{"compound": "orthorhombic Cs2O", "space_group": "Pnnm, #58", "method": "r2SCAN", "volume [Å³/atom]": 33, "expt.": "Cs2O (R-3m): volume = 33.10 Å³/atom (diffraction)"}
{"compound": "ZrTa5B6", "space_group": "C2/m", "system": "+2% biaxial strain in the (001) plane", "method": "r2SCAN", "volume [Å³/atom]": 13}